Simulation summary

crystal  symmetry  case  observed  method  remark  result
CsVBr6  C2/m  -  -  PET-OMat-S (machine-learned potential)  -  formation energy per atom -1.1 eV/atom
Cs2VI3F  Immm  [010] axis strained uniaxially by +3%  -  hybrid DFT (HSE06)  -  lattice parameter a 4.275 angstrom; unit cell dimension b 6.354 angstrom; c-axis length 19.73 angstrom; density 4.440 g/cm3; mean nearest-neighbour distance 2.955 angstrom; shortest V nearest-neighbour distance 2.138 angstrom
Cs2SnZn2Te4  C2/m  -  -  DFT (PBEsol)  without LO-TO splitting  highest phonon wavenumber at q = 0 (without LO–TO splitting) 192 cm⁻¹
Pb4CdS5  R-3m  -  -  optB88-vdW  doubtful: it includes the strain energy of another functional's geometry  formation energy per atom -0.7 eV/atom
InGa3N4  Pm  -  -  PET-OMAD-S (machine-learned potential)  -  maximum zone-centre vibrational frequency of the computational cell 680.6 cm⁻¹
VInF3  Pm-3m  -  -  PBEsol+SOC  -  maximum local spin moment 2.604 μB; maximum absolute m_orb over all atomic sites 0.039 μB
Ta4CN3  Pmm2  -  -  DFT (r2SCAN)  -  electron-phonon resistivity at 300 K 29 uOhm cm
In2Al5As6Sb  R3m  -  -  MACE-MPA-0+D3(BJ) (machine-learned potential)  -  arithmetic mean of the Voigt and Reuss shear moduli 26.29 GPa; E_VRH 70.34 GPa; C11 115.0 GPa; C12 52.43 GPa; C13 47.51 GPa; C33 126.8 GPa
Sr2MgB2S6  C2/m  -  -  PET-MAD-S 1.6 (machine-learned potential)  -  formation energy per atom -1.5 eV/atom
Hf4NbVC6  C2/m  -  -  HISS  -  volume 11 A^3/atom
Sr2OsO6  P-3  -  -  DFT (PBEsol)  -  arithmetic mean of the Voigt and Reuss shear moduli 36.42 GPa; E_VRH 96.47 GPa; C11 167.4 GPa; C12 58.95 GPa; C13 53.78 GPa; C33 156.8 GPa
Cd3ZnS4  P-43m  -  -  Stillinger-Weber (force field)  -  volume 24 A^3/atom
Ti2Al3  C2/m  -  -  DFT (r2SCAN)  -  volume 16 A^3/atom
TiTa2Si2C5  P3m1  -  -  HSEsol  -  theoretical electronic band gap 0.0 eV
Sc3Cu2Zn3  P-62m  -  -  HSE12s  -  theoretical electronic band gap 0.0 eV
La6MnZnN2  I4/mmm  (110) biaxial strain, ε = +2.4%  -  hybrid DFT (HSE06)  doubtful  volume 26 A^3/atom
MnTe  I-4m2  -  MnTe (P63/mmc): volume 25.70 Å³/atom (300 K, diffraction)  DFT (PBEsol)  -  volume 29 A^3/atom
CdNbPt2  P4/mmm  -  -  hybrid DFT (HSE06)  -  bulk modulus B0 185 GPa
NaAlAsH  P63mc  under 6 GPa pressure  -  DFT (PBEsol)  -  lowest optical phonon frequency at Γ (imaginary shown as negative) 79.45 cm⁻¹; average electronic part of the relative permittivity 7.016; isotropically averaged refractive index n(λ → ∞) 2.649; birefringence (ne − no) -0.437
V2Ir3  I4/mmm  -  -  HISS  -  density of electronic states g(E) within roughly 0.2 eV on either side of the Fermi level 0.830 states/eV per atom
Ag2RhCu  P4mm  -  -  DFT (LDA)  -  density of electronic states g(E) within roughly 0.2 eV on either side of the Fermi level 1.036 states/eV per atom; ⟨vF⟩ 3.035 10⁵ m/s; maximum local spin moment 0.000 μB
B2PSb  Pmc21  -  -  DFT (LDA)  -  theoretical lowest direct band-gap energy E_dir 0.528 eV
Ca2Pd3Au  R-3m  -  -  DFT (r2SCAN)  -  lowest optical phonon frequency at Γ (imaginary shown as negative) 55.20 cm⁻¹
Na5Li3O4  P-43m  -  -  HSE06@PBE  -  theoretical electronic band gap 4.3 eV